First-principles data

Compound & Space group & Case & Theory & Remark & Result & experiment \\
\hline
WP2 & C2/m, No. 12 & at 4.5 GPa & PET-OMat-S (machine-learned potential) & - & volume 14.5 Å³ per atom & WP2 (C2/m) at ambient pressure: volume 14.60 Å³/atom (diffraction) \\
C3Si3N8 & R3, No. 146 & - & PET-OMat-S+D3(BJ) (machine-learned potential) & - & volume 8.9 Å³ per atom & - \\
NaCuO2 & Cmcm, No. 63 & - & SevenNet-l3i5 (machine-learned potential) & - & volume 13.8 Å³ per atom & NaCuO2 (C2/m): volume 11.45 Å³/atom (diffraction) \\
SrHfO3 & Pm-3m, No. 221 & at 20 GPa & GGA-PBEsol & - & calculated smallest direct gap 3.941 eV & SrHfO3 (Pnma): band gap 6.1 eV (film, spectroscopic ellipsometry) \\
K2NiO2 & I4/mmm, No. 139 & - & PET-OMat-S (machine-learned potential) & without LO-TO splitting & top optical phonon 768 cm⁻¹ & - \\
Co3PdGeSi3 & Pm, No. 6 & - & r2SCAN meta-GGA & doubtful: it includes the strain energy of another functional's geometry & energy of formation -0.36 eV per atom & - \\
HfZr2CN2 & P3m1, No. 156 & - & MACE-MPA-0 (machine-learned potential) & - & bulk modulus 259 GPa & - \\
B2NP & P3m1, No. 156 & -0.5% uniaxial strain along [1-100] & GGA-PBEsol & - & volume 8.7 Å³ per atom & - \\
CoNi2Cu & C2/m, No. 12 & +1% biaxial strain in the (001) plane & DFT-LDA & - & calculated band gap 0.00 eV & - \\
WMoS4 & P-6m2 & - & PET-OMat-S+D3(BJ) (machine-learned potential) & - & lowest optical phonon at the zone centre (negative if imaginary) 25.58 cm⁻¹ & - \\
TiW & Cmmm & +1.5% uniaxial strain along [010] & GGA-PBE & without LO-TO splitting & top optical phonon 228 cm⁻¹ & - \\
TaSi4C5 & Imm2 & - & GGA-PBE & - & density 5.206 g/cm³; mean distance to the nearest neighbour 1.915 Å; lattice constant a 3.132 Å; lattice constant b 16.07 Å; lattice constant c 4.477 Å; mean distance from the Ta site to its 4 nearest neighbours 2.108 Å & - \\
Si5GeN8 & Pm, No. 6 & - & GGA-PBE & - & calculated band gap 4.11 eV & - \\
Al3PAsSb & P3m1, No. 156 & - & PET-OMat-S (machine-learned potential) & - & shear modulus (Hill average) 34.66 GPa; Young's modulus (Hill average) 87.64 GPa; elastic constant C11 110.7 GPa; elastic constant C12 36.35 GPa; elastic constant C13 34.53 GPa; elastic constant C33 126.8 GPa & - \\
NiZnV2O7 & C2, No. 5 & - & PBE+U & - & lattice constant a 7.687 Å; lattice constant b 8.344 Å; lattice constant c 10.29 Å; β of the conventional cell 111.4 ° & - \\
GaAlN2 & R3m, No. 160 & +2.25% shear strain between [11-20] and [1-100] & PBE0@PBE & - & calculated band gap 4.59 eV & - \\